DFT results

compound & symmetry & case & theory & result & experiment \\
\hline
trigonal Hg$_4$SiGe$_3$Te$_4$ & P3m1 & - & DFT (r2SCAN) & lattice parameter a 8.381 Å; c 5.596 Å; density 7.604 g/cm3; average nearest-neighbour interatomic distance 2.820 Å; minimum distance from Te to its nearest neighbors 2.725 Å; maximum first-shell Te–neighbour separation r$_{max}$ 2.864 Å & - \\
tetragonal Ti$_2$Mo$_2$Ru & I4/mmm & - & DFT (r2SCAN) & lattice parameter a 3.109 Å; c 15.69 Å; density 8.511 g/cm3; average nearest-neighbour interatomic distance 2.660 Å & - \\
orthorhombic Rb$_3$K$_3$Hg$_3$Te$_2$Se & Imm2 & - & DFT (r2SCAN) & lattice parameter a 5.878 Å; unit-cell parameter b 17.68 Å; c 8.377 Å; density 4.995 g/cm3; average nearest-neighbour interatomic distance 3.528 Å; minimum distance from Rb to its nearest neighbors 3.462 Å & - \\
β-MoGe2 & I4/mmm & +0.8% uniaxial strain along [001] & DFT (r2SCAN) & lattice parameter a 3.314 Å; c 8.256 Å; density 8.833 g/cm3; average nearest-neighbour interatomic distance 2.674 Å; minimum distance from Ge to its nearest neighbors 2.664 Å; maximum first-shell Ge–neighbour separation r$_{max}$ 2.796 Å & unstrained MoGe2 (β, I4/mmm): a = 3.313, c = 8.195 Å (X-ray diffraction); unstrained MoGe2 (β, MoSi2 type, I4/mmm): density = 8.91 g/cm³ (calculated from X-ray cell) \\
YRhNiB2C & I-4m2 & - & DFT (r2SCAN) & lattice parameter a 3.611 Å; c 10.54 Å; density 6.866 g/cm3; average nearest-neighbour interatomic distance 1.887 Å & - \\
cubic IrRh$_3$ & Pm$\bar{3}$m & - & DFT (r2SCAN) & lattice parameter a 3.810 Å; density 15.04 g/cm3; average nearest-neighbour interatomic distance 2.694 Å & - \\
tetragonal MnFeAl & P4/nmm & - & DFT-PBEsol & lattice parameter a 2.799 Å; c 8.727 Å; density 6.694 g/cm3; average nearest-neighbour interatomic distance 2.394 Å & - \\
tetragonal CaMgS$_2$ & P4/mmm & +3.6% (001) biaxial strain & hybrid DFT (HSE06) & lattice parameter a 4.013 Å; c 5.393 Å; density 2.458 g/cm3; average nearest-neighbour interatomic distance 2.696 Å; minimum distance from S to its nearest neighbors 2.696 Å; maximum first-shell S–neighbour separation r$_{max}$ 2.837 Å & - \\
orthorhombic ScGa$_2$AlN$_4$ & Pmm2 & - & DFT (r2SCAN) & lattice parameter a 3.220 Å; unit-cell parameter b 6.535 Å; c 4.503 Å; density 4.686 g/cm3; average nearest-neighbour interatomic distance 1.937 Å & - \\
cubic Sr$_2$LuPO$_6$ & Fm$\bar{3}$m & initially in the Fm-3m phase & DFT (r2SCAN) & lattice parameter a 7.773 Å; density 6.750 g/cm3; average nearest-neighbour interatomic distance 1.976 Å; shortest interatomic distance involving Lu 2.160 Å & - \\
palmierite-type strontium orthovanadate & - & -1.5% (10$\bar{1}$0) biaxial strain & DFT (r2SCAN) & lattice parameter a 5.652 Å; c 19.82 Å; density 4.547 g/cm3; average nearest-neighbour interatomic distance 1.873 Å; minimum distance from V to its nearest neighbors 1.686 Å; maximum first-shell V–neighbour separation r$_{max}$ 1.718 Å & unstrained Sr3V2O8 (R-3m): a = 5.619, c = 20.105 Å (powder, 295 K, combined X-ray and neutron Rietveld refinement) \\
Hf5S3Se5Te2 & P3m1 & +3% biaxial strain in the (0001) plane & r2SCAN+D3(BJ) & lattice parameter a 3.863 Å; c 30.78 Å; density 6.841 g/cm3; average nearest-neighbour interatomic distance 2.678 Å; minimum distance from Te to its nearest neighbors 2.883 Å; maximum first-shell Te–neighbour separation r$_{max}$ 2.883 Å & - \\
monoclinic SrCaMgTeO$_6$ & Cm & - & DFT (r2SCAN) & lattice parameter a 9.578 Å; unit-cell parameter b 5.549 Å; c 5.578 Å; density 5.156 g/cm3; average nearest-neighbour interatomic distance 2.035 Å; β (conventional cell) 125.3 degrees & - \\
orthorhombic Pt$_5$Ga & Cmmm & - & DFT (r2SCAN) & lattice parameter a 3.951 Å; unit-cell parameter b 11.68 Å; c 3.916 Å; density 19.21 g/cm3; average nearest-neighbour interatomic distance 2.726 Å & - \\
monoclinic BaPd$_2$Sn$_2$ & C2/m & - & DFT (r2SCAN) & lattice parameter a 11.61 Å; unit-cell parameter b 4.745 Å; c 4.939 Å; density 7.699 g/cm3; average nearest-neighbour interatomic distance 2.812 Å; β (conventional cell) 111.2 degrees & - \\
monoclinic In$_2$GaAlAs$_3$P & Cm & +1% (001) biaxial strain & hybrid DFT (HSE06) & lattice parameter a 13.82 Å; unit-cell parameter b 4.168 Å; c 7.107 Å; density 4.799 g/cm3; average nearest-neighbour interatomic distance 2.470 Å; minimum distance from In to its nearest neighbors 2.564 Å & - \\